Compound  Symmetry  System  Method  Computed least direct gap [eV]  experiment
Cd3I2  P-3m1  -  HSE  1.27  -
InCs$_{3}$I$_{4}$  R3m  no spin  r2SCAN+rVV10  3.13  -
Sb$_{2}$Se$_{2}$S  R$\bar{3}$m  -  HSE  0.31  Sb2Se2S (alloy, Pnma): band gap 1.25 eV (nanostructure, optical absorption)
Na4CO4  C2/c  -  HSE  4.92  -
InZnLiO$_{3}$  Imm2  -  HSE  3.56  -
LiBC  P63/mmc  -  HSE  1.95  -
ZnYRbTe$_{3}$  Pnma  -  HSE  2.05  -
YOCl  R-3m  -  HSE  6.28  -
NaSrAs  P-62m  -  HSE  1.60  -
cubic vacancy-ordered double perovskite Rb$_{2}$TeI$_{6}$  -  -  HSE  2.09  -
TlCsF$_{2}$  P2$_{1}$/c  -  r2SCAN+rVV10  4.16  -
LuNa$_{3}$I$_{6}$  P$\bar{3}$1c  -  HSE  4.78  -
matlockite-type BaHCl  -  -  HSE  4.36  -
WIrBiO$_{6}$  Pna2$_{1}$  -  r²SCAN  1.40  -
CaPbB2O6  R-3, rhombohedral  -  HSE  4.25  -
NaBH$_{3}$  R$\bar{3}$m  -  r²SCAN  4.97  -